Task: estimate the DFT (r2SCAN) result for CsScMo₂O₈ (space group No. 164).
Answer: average volume per atom 19.9 Å3/atom

Task: estimate the DFT (PBE) result for Ba5Si3 (space group I4/mcm).
Answer: average volume per atom 37.3 Å3/atom
In experiments on Ba5Si3 (P4/ncc), the volume is 36.77 Å³/atom (diffraction).